First-principles data

With r2SCAN+rVV10, against HSE06's band edges, we obtain for P on Se's site in MgZnSe2 (space group Pmn21) a defect acceptor level above the valence band edge of 1.03 eV and a distance of the deepest charge transition level from the closer band edge of 1.03 eV. With HSE, we obtain for hexacelsian (BaAl2Si2O8) (space group P-3) a calculated energy band gap of 6.7 eV. Calculations on Zr2NbB6 (space group P6/mmm) with r²SCAN yield a shear modulus of 229 GPa and a Young's modulus of 531 GPa. Calculations on the (310) face of Th3Si2 (space group P4/mbm) with r²SCAN yield an E_surf of 1.4 J m-2. With r²SCAN, we obtain for the (10-11) face of Ti5Al2CN2 (space group R3m) an E_surf of 2.1 J m-2. With an optimally tuned hybrid (PBE-based), we obtain for schafarzikite-type MgSb2O4 an optimally tuned short-range exact-exchange fraction of 27.3 % and a spread of the Wannier function used for tuning of 1.04 Å². Calculations on the (0001) face of TeSe2 (space group R-3m) with r2SCAN+rVV10 yield an E_surf of 0.2 J m-2. With r²SCAN, we obtain for Cu16Zn8Sn7ReS32 (space group I-4) (remark: the magnetic order is undecided) a total magnetic moment per atom of 0.0 μB per atom. With r2SCAN+rVV10, we obtain for the (100) face of CaLa2Bi2 (space group P4/mbm) an E_surf of 0.8 J m-2. With r²SCAN, we obtain for Ti6ON2 (space group P-31m) a total magnetic moment per atom of 0.0 μB per atom. With r²SCAN, we obtain for the (011) face of CuSbTe (space group Pnma) a vacuum work function of 4.8 eV. With r²SCAN, we obtain for CuMg17Zn9O27 (space group Cm) (remark: the magnetic order is undecided) a site magnetic moment (max.) of 0.67 μ_B, a spontaneous magnetization of 0.02 T and an E(lowest non-FM order) − E(FM) of 0.0 meV per magnetic atom. Calculations on YInTe3 (space group Ama2) with HSE yield a calculated lowest direct bandgap of 1.59 eV and a calculated band gap including spin-orbit coupling of 1.19 eV. With r²SCAN, we obtain for Hf3VMn8 (space group P3m1) a V/N of 15 A^3/atom. Calculations on LiTi3N4 (space group Cmmm) with r²SCAN yield an E_form of -1.7 eV per atom. With r2SCAN+U+rVV10, we obtain for Mn3V2O8 (space group Cmce) a V/N of 12 A^3/atom. Measurements on Mn3V2O8 (Cmce) find a volume of 11.99 Å³/atom (diffraction).